First-principles data

Y2PtZn (Fm-3m, no. 225) was studied in DFT (PBEsol), where its ωln equals 7.7 meV, its intrinsic London penetration depth equals 61 nm, its intrinsic coherence length ξ0 equals 4115 nm and its λ⟨ω²⟩ equals 51 meV².
Within rev-vdW-DF2, BiSBr (Pnma, no. 62) is found to have a density of 5.93 g/cm³ and an energy above the lowest-energy combination of other phases of 34 meV atom⁻¹. Experiment gives it a density of 6.83 g/cm³ (298 K, X-ray).
Within r2SCAN meta-GGA, CsZnGaS3 (Amm2, no. 38) is found to have a magnetic moment of 0.00 μB/atom.
Within r²SCAN+rVV10, Sn3Te2Br2 (R-3m, no. 166) is found to have an effective mass of electrons of 0.26 m_0.
Li2Ti3CuBi3 (P63/mcm, no. 193) was studied in a learned potential, quasi-harmonic to first order, on a structure that the potential relaxed and DFT didn't, where its MLIP-predicted CLTE at T = 300 K, averaged over the three axes equals 15.4 ppm/°C, its average Grüneisen parameter at 300 K from a machine-learning potential equals 1.63, its MLIP-predicted isochoric thermal pressure coefficient at 300 K equals 3.29 MPa/K, its axial thermal expansivity along a at T = 300 K using a machine-learned force field equals 13.7 ppm/°C, its linear thermal expansion coefficient along the b axis at 300 K from a machine-learned potential equals 13.7 ppm/°C and its thermal expansion coefficient along the c axis at 300 K from a machine-learned potential equals 18.8 ppm/°C.
SrHg3 (P4/mbm, no. 127) was studied in r²SCAN+rVV10, where its magnetic moment equals 0.00 μB/atom.
PtCuSb (F-43m) was studied in isotropic Eliashberg theory in r²SCAN, where its Tc (isotropic Migdal–Eliashberg) equals 3.2 K.
SnGeRu2Se2 (Pm, no. 6) was studied in r²SCAN+rVV10, where its enthalpy of formation equals -0.36 eV per atom.
YAs2P3 (P-1, no. 2) was studied in r2SCAN meta-GGA, where its enthalpy of formation equals -0.61 eV per atom.
Within r2SCAN meta-GGA, LiSCN (Cmcm, no. 63) is found to have an electronic part of the relative permittivity (εel) of 2.82.
Within r2SCAN meta-GGA, Mg2FeH6 (Fm-3m, no. 225) is found to have a volume per atom of 7.1 Å^3/atom. Measurements on it find a volume of 7.38 Å³/atom (diffraction).
Within r2SCAN meta-GGA, Na2Li4Br3Cl3 (P1, no. 1) is found to have a hydrostatic piezoelectric coefficient dh of 14.0 pC/N, a maximum shear-mode piezoelectric charge coefficient of 70.3 pC/N and a maximum thickness-shear electromechanical coupling coefficient k² of 33.0 %.
IrAs2 (Fm-3m, no. 225) was studied in r2SCAN meta-GGA, where its magnetic moment equals 0.00 μB/atom.
Within r2SCAN meta-GGA, CsScSn (P63/mmc, no. 194) is found to have a density of 3.64 g/cm³, a cohesive energy per atom of 2.72 eV per atom and a N(EF) of 0.042 per eV per atom.
SrCaS2 (R-3m, no. 166) was studied in r2SCAN meta-GGA, where its enthalpy of formation equals -2.46 eV per atom.
Within r2SCAN meta-GGA, K2O2 (Immm, no. 71) is found to have a volume per atom of 18.9 Å^3/atom. Experimentally, K2O2 (Cmce) has a volume of 19.10 Å³/atom (diffraction).